{"compound": "ordered Mg₀.₅Zn₀.₅S", "space_group": "P4̄m2", "method": "a hybrid's calculation of manganese's light (HSE06 ΔSCF on r2SCAN+U's structure, scaled to measurement)", "energy of Mn²⁺'s emission [eV]": 2.157}
{"compound": "CrScC₂", "space_group": "P6₃/mmc", "method": "r2SCAN+rVV10", "calculated band gap [eV]": 0.00}
{"compound": "WV₇", "space_group": "R3̄m", "method": "DFT (r2SCAN)", "volume [Å³/atom]": 13.7}
{"compound": "Ga₃ZnNd", "space_group": "I4mm", "method": "DFT (r2SCAN)", "density [g/cm³]": 7.26, "energy above competing phases [meV/atom]": 11, "states at Fermi level [per eV per atom]": 0.17}
{"compound": "(0001)-oriented Cu₅S₄ surface", "space_group": "P6₃/mmc", "method": "DFT (r2SCAN)", "surface energy [J/m2]": 0.18}
{"compound": "MnCrSb₂", "space_group": "P3̄m1", "method": "DFT (r2SCAN)", "formation energy [eV/atom]": -0.19}
{"compound": "MoAlB MAB phase", "space_group": "Cmcm", "system": "(010) surface", "method": "the study of adsorption in BEEF-vdW (on RPBE's structures)", "spread of the adsorption energy of H over BEEF-vdW's ensemble [eV]": 0.14, "spread of the adsorption energy of CO over BEEF-vdW's ensemble [eV]": 0.30, "spread of the adsorption energy of H less that of CO over BEEF-vdW's ensemble [eV]": 0.25}
{"compound": "Zn₂CdS₃", "space_group": "Cmc2₁", "system": "ion: Mn2+, site: Zn", "method": "r2SCAN+U, scaled to measurement", "energy of Mn²⁺'s emission from r2SCAN+U [eV]": 2.223}